{"formula": "InGa2SbAs2", "sg": "P3m1", "case": "(11-20) surface, 10.7 Å film", "xc": "PBE+D3", "remark": "doubtful: it includes the strain energy of another functional's geometry", "specific surface energy [J/m^2]": 0.6}
{"formula": "orthorhombic Ga2NAs", "sg": "Pmn2_1, no. 31", "xc": "SevenNet-l3i5 (machine-learned potential)", "average volume per atom [Å3/atom]": 17}
{"formula": "zinc blende ZnTe", "case": "(110) facet, film thickness 17.2 Å", "xc": "RPBE", "remark": "doubtful: it includes the strain energy of another functional's geometry", "specific surface energy [J/m^2]": 0.2, "experiment": "surface energy = 0.56 J/m² ((110) face, fracture energy, fracture experiments)"}
{"formula": "L21 LuAu2In", "xc": "DFT-r2SCAN", "lattice parameter a [Å]": 6.862, "experiment": "a = 6.822 Å (Heusler type, 298 K, cubic cell doubled relative to CsCl cell)"}
{"formula": "TlF", "case": "sheet", "xc": "revPBE", "valence band maximum below the vacuum level [eV]": 5.6}
{"formula": "Sr2MgB2O6", "sg": "C2/m", "case": "(100) surface, 4.0 Å film", "xc": "DFT-PBEsol", "computed electronic band gap [eV]": 2.7, "experiment": "bulk Sr2MgB2O6 (C2/m): optical gap = 7.21 eV (single crystal, UV cut-off edge in transmission)"}
{"formula": "tetragonal PtPd2", "sg": "I4/mmm, no. 139", "case": "(001) facet, film thickness 17.8 Å", "xc": "DFT-r2SCAN", "DOS within ~0.2 eV of EF [states/eV per atom]": 1.856}
{"formula": "trigonal SnSiC2", "sg": "P3m1, no. 156", "case": "V_C^{0} defect (next to 4 Si), 32-atom supercell, referenced to the pure elements", "xc": "MACE-MPA-0 (machine-learned potential)", "formation energy E_f [eV]": 2.5}
{"formula": "orthorhombic TiVO4", "sg": "Cmmm, no. 65", "xc": "DFT-PBEsol", "average volume per atom [Å3/atom]": 10}
{"formula": "cubic BaSrHfTiO6", "sg": "F-43m, no. 216", "xc": "SevenNet-l3i5 (machine-learned potential)", "average volume per atom [Å3/atom]": 14}
{"formula": "Zr3N2", "sg": "R-3c", "case": "(0001) surface, 10.5 Å film", "xc": "DFT (LDA)", "work function φ [eV]": 4.8}
{"formula": "tetragonal rutile tin dioxide", "case": "(001) facet, film thickness 8.0 Å", "xc": "HSE06@PBE", "computed lowest direct bandgap [eV]": 2.168, "experiment": "bulk SnO2 (rutile, P42/mnm): band gap = 3.5 eV"}
{"formula": "orthorhombic Sc4AlInN6", "sg": "Cmmm, no. 65", "xc": "DFT-PBE", "formation energy from the elements [eV/atom]": -1.3}
{"formula": "monoclinic In2AsSb", "sg": "Cm, no. 8", "xc": "DFT-PBEsol", "shortest nearest-neighbor distance [Å]": 2.787}
{"formula": "trigonal Si6SnGe5", "sg": "P31m, no. 157", "xc": "DFT-PBEsol", "remark": "doubtful: the gap is so narrow that the bands may be inverted", "CBM effective mass [m_e]": 0.12}
{"formula": "sellaite (magnesium fluoride)", "case": "V_F^{0} defect, 24-site supercell", "xc": "HSEsol", "computed largest energy gap near the Fermi level [eV]": 5.984, "computed energy of the lowest unoccupied state relative to the highest occupied state [eV]": 1.469, "net magnetic moment of the simulation cell (spin only) [μ_B]": 1, "largest local spin magnetic moment μ_spin [μ_B]": 0.039, "experiment": "undoped MgF2 (P42/mnm): band gap = 12.2 eV"}
{"formula": "orthorhombic lanthanum diantimonide (LaSb2)", "sg": "Cmce, no. 64", "case": "(110) facet, film thickness 4.5 Å", "xc": "PET-OMAD-S (machine-learned potential)", "specific surface energy [J/m^2]": 0.5}
{"formula": "tetragonal Mn6Fe6Ga2AsP", "sg": "I-42m, no. 121", "xc": "DFT-PBE", "net magnetization [μB per atom]": 1.5}
{"formula": "tetragonal ThRhSi3", "sg": "I4mm, no. 107", "case": "Zn_Si defect (4-fold site), 1/15 substitution", "xc": "DFT-PBEsol", "ΔE_sub [eV]": 0.5}
{"formula": "trigonal SnSi3", "sg": "P3m1, no. 156", "case": "(11-20) facet, 6.1 Å film with H-terminated surfaces", "xc": "DFT-PBE", "slab thickness between the outermost non-H nuclei [Å]": 4.250, "minimum interatomic distance excluding H atoms [Å]": 2.367}
{"formula": "rhombohedral In2Ga2AlAs5", "sg": "R3m, no. 160", "case": "(11-20) facet, film thickness 8.3 Å", "xc": "DFT (LDA)", "valence band maximum below the vacuum level [eV]": 5.1}
{"formula": "rhombohedral Mg2LaTaO6", "sg": "R-3, no. 148", "xc": "DFT-PBEsol", "C33 [GPa]": 267.1, "C44 [GPa]": 73.73, "ν_VRH": 0.285, "polycrystalline longitudinal sound velocity [km s⁻¹]": 6.599, "shear sound speed (polycrystalline) [km s⁻¹]": 3.620, "θD from the mean sound velocity [K]": 514.1}
{"formula": "hexagonal Na6GeSe", "sg": "P-6m2, no. 187", "case": "V_Na^{0} defect (9-fold site), 24-site supercell", "xc": "DFT-PBEsol", "average outward relaxation of the first-neighbor shell around the defect [Å]": -0.373, "displacement d_max of the most displaced host atom [Å]": 0.608}
{"formula": "tetragonal RuCuAl4", "sg": "I422, no. 97", "xc": "PET-OMAD-S (machine-learned potential)", "remark": "without LO-TO splitting", "highest phonon wavenumber at q = 0 (without LO–TO splitting) [cm^-1]": 364}
{"formula": "tetragonal sodium lanthanum sulfide (NaLaS2)", "sg": "I4_1/amd, no. 141", "case": "(110) facet, film thickness 4.1 Å", "xc": "DFT-PBE", "valence band maximum below the vacuum level [eV]": 4.7}
{"formula": "monoclinic BaAu2PbO4", "sg": "C2/m, no. 12", "case": "(010) facet, film thickness 3.8 Å", "xc": "revPBE", "electron affinity χ [eV]": 4.4}
{"formula": "cubic ZnCdRh4O8", "sg": "F-43m, no. 216", "xc": "DFT (LDA)", "isotropic shear modulus μ (Hill approximation) [GPa]": 47.04, "E_VRH [GPa]": 131.6, "highest Γ-point phonon frequency of the simulation cell [cm^-1]": 683.4, "mixing enthalpy with respect to Fd-3m ZnRh2O4 and Fd-3m CdRh2O4 [meV per atom]": 13.82, "ν_VRH": 0.398, "polycrystalline longitudinal sound velocity [km s⁻¹]": 6.060}
{"formula": "trigonal Be2GaTi3", "sg": "P-3m1, no. 164", "xc": "DFT-PBEsol", "computed electronic band gap [eV]": 0.0}
{"formula": "GeSi5N8", "sg": "Pm", "case": "neutral N interstitial, 42-atom cell", "xc": "HSE06@PBE", "remark": "doubtful", "computed largest energy gap near the Fermi level [eV]": 2.441}
{"formula": "Zr4PtZn", "sg": "C2/m", "case": "(100) surface, 10.9 Å film", "xc": "DFT-PBEsol", "DOS within ~0.2 eV of EF [states/eV per atom]": 1.183}
{"formula": "monoclinic Mg2Zn3O5", "sg": "Cm, no. 8", "case": "Ag_Zn defect (site 3 of 3), 1/9 substitution", "xc": "MACE-MPA-0 (machine-learned potential)", "ΔE_sub [eV]": 3.3}
{"formula": "cubic PdAu", "sg": "Pm-3m, no. 221", "case": "(110) facet, film thickness 13.7 Å", "xc": "DFT (LDA)", "remark": "doubtful: it includes the strain energy of another functional's geometry", "specific surface energy [J/m^2]": 1.8}